Simulation summary

Within GW (G₀W₀@PBE), stishovite (silicon(IV) oxide) is found to have a calculated bandgap energy of 7.78 eV. As measured, it has an optical gap of 8.75 eV (single crystal, 290 K, optical absorption threshold).